- NiPd2IrSi2 in P3m1, no. 156: PET-OMat-S (machine-learned potential) E_form -0.50 eV/atom
- Li2CS3 in C2/c: MACE-MPA-0 (machine-learned potential) (remark: doubtful: it relaxed to a cell whose proportions differ from the given one's by over 8%) E_form -0.51 eV/atom
- NiCrTe2 in P-3m1, no. 164: PBE E_form -0.08 eV/atom
- MoSeTe in Pmn21: LDA (remark: doubtful: it includes the strain energy of another functional's geometry) E_form -0.42 eV/atom
- ordered In0.25Ga0.75Te in I422, no. 97: PBE E_form -0.27 eV/atom
- Sb2STe2 in C2/m, no. 12: PET-OMat-S (machine-learned potential) E_form -0.13 eV/atom
- IrSi (iridium monosilicide) in P2_13, no. 198: PBEsol E_form -0.66 eV/atom; vs measured: IrSi (Pnma): formation enthalpy -129 kJ/mol
- ordered Sc0.6Al0.2Ga0.2N in Cmcm, no. 63: PET-OMAD-S (machine-learned potential) E_form -1.47 eV/atom
- GeSiP2 in Cm: LDA (remark: doubtful: it includes the strain energy of another functional's geometry) E_form -0.07 eV/atom
- ordered Cd0.6Hg0.4Se0.2Te0.8 in I-4m2, no. 119: PET-OMAD-S+D3(BJ) (machine-learned potential) E_form -0.21 eV/atom
- AlGa2YN4 in Cmm2, no. 35: BLYP E_form -1.03 eV/atom
- ordered K0.5Na0.5Ta0.5Nb0.5O3 in Pmmm, no. 47: MACE-MPA-0 (machine-learned potential) E_form -2.69 eV/atom